DFT results

HSE06 hybrid DFT run on orthorhombic Pd₂Co (space group #63) finished: mean atomic volume = 14.5 Å³ per atom
PBEsol+SOC run on rhombohedral PtErO₂ (space group #166), on the lattice of ErNiO2 finished: net magnetic moment μ = 0.75 μ_B/atom
HSE06 hybrid DFT run on GdCoGe3 (space group I4mm), on the lattice of LaCoGe3 finished: theoretical band gap = 0.00 eV
DFT (PBEsol) run on trigonal CoRu₇W₂ (space group #156) finished: electronic density of states near the Fermi level (within about 0.2 eV) = 0.893 states/eV per atom, spin polarisation of the electronic states near the Fermi level = -2.53 %, largest single-site spin moment (m_max) = 0.488 μB
DFT (PBEsol) run on tetragonal Ga₅CoZr (space group #123), on the lattice of LuCoGa5 finished: theoretical band gap = 0.00 eV
DFT (PBEsol) run on rhombohedral GaTlF₆ (space group #148), +3% biaxial strain in the (0001) plane (remark: doubtful) finished: harmonic mean of the directional hole effective masses = 2.876 m_0
DFT (PBEsol) run on trigonal Ni₂PdCo₇ (space group #156) finished: net magnetic moment μ = 1.31 μ_B/atom
MACE-MPA-0 (machine-learned potential) run on tetragonal EuSe₂ (europium diselenide) (space group #139) (remark: without LO-TO splitting) finished: highest-frequency Γ mode without LO–TO splitting = 145 cm-1
HSE06 hybrid DFT run on orthorhombic Cd₂Pb₂S₃Se (space group #25) finished: lowest photon energy hν with α ≥ 10 μm⁻¹ = 2.811 eV, reflectance R at λ = 589 nm = 22.02 %, real part of the complex refractive index at 589 nm = 2.768, extinction coefficient κ (λ = 589 nm) = 0.035, real part of the complex refractive index at 193 nm = 1.781, extinction coefficient κ (λ = 193 nm) = 1.932
r2SCAN meta-GGA run on Hf2Ti2IrCu (space group P4/mmm), -3.6% biaxial strain in the (001) plane, other dimensions held finished: electronic density of states near the Fermi level (within about 0.2 eV) = 0.426 states/eV per atom, strain energy = 52.59 meV/atom, mean in-plane stress σ∥ (positive = tensile) = -14.96 GPa
DFT (PBEsol) run on Ac2CrAlO6 (space group P4/mmm) (remark: not the ground state) finished: incompressibility = 199 GPa
r2SCAN meta-GGA run on Pb2SeTe (space group P4/mmm) finished: mean atomic volume = 32.3 Å³ per atom
HISS+SOC run on triclinic C₂₆H₁₀N₄Se₄ (space group #2) finished: theoretical lowest direct bandgap = 0.959 eV
r2SCAN meta-GGA run on triclinic Ti₉O₁₇ (space group #2), +2% biaxial strain in the (010) plane finished: mean atomic volume = 10.8 Å³ per atom [measured: unstrained Ti9O17 (P-1): volume = 10.45 Å³/atom (diffraction)]
HSE06 hybrid DFT run on In2HfCl6 (space group P-3m1) finished: theoretical band gap = 3.85 eV
GLLB-SC run on BeSe (space group P-3m1) finished: harmonic mean of the directional hole effective masses = 0.507 m_0
EAM (force field) run on cubic CuCo₄Ti (space group #216) finished: speed of sound (longitudinal, polycrystalline) = 5.537 km s⁻¹, shear sound speed (polycrystalline) = 2.843 km s⁻¹, Debye temperature from elastic wave velocities = 407.1 K
AM05 run on tetragonal NiCoV₂Si₂ (space group #115) finished: electronic density of states near the Fermi level (within about 0.2 eV) = 1.073 states/eV per atom, largest single-site spin moment (m_max) = 0.003 μB
HSE06 hybrid DFT run on YSc4GaN6 (space group P2/m) finished: theoretical band gap = 1.35 eV
HSE06 hybrid DFT run on tetragonal CuNb₈ (space group #139) finished: enthalpy of formation = 0.05 eV per atom
DFT (PBEsol) run on Hf3Rh5 (space group Pbam) finished: Debye temperature from elastic wave velocities = 308.9 K
PET-OMat-S (machine-learned potential) run on CrMn2Co (space group Fm-3m) finished: Hill shear modulus = 75.99 GPa, Young's modulus (Voigt–Reuss–Hill average) = 197.8 GPa, C11 = 220.9 GPa, C12 = 138.5 GPa, C44 = 114.3 GPa, Poisson's ratio (Hill) = 0.301
DFT-LDA run on trigonal CsAsO₂ (caesium metaarsenite) (space group #152) (remark: doubtful: the cell is unstable against strain in DFT) finished: C44 = 20.68 GPa, Poisson's ratio (Hill) = 0.323
SevenNet-l3i5 (machine-learned potential) run on hexagonal CuEu (space group #194) finished: C44 = 4.30 GPa, Poisson's ratio (Hill) = 0.352, speed of sound (longitudinal, polycrystalline) = 2.276 km s⁻¹, shear sound speed (polycrystalline) = 1.089 km s⁻¹, Debye temperature from elastic wave velocities = 119.5 K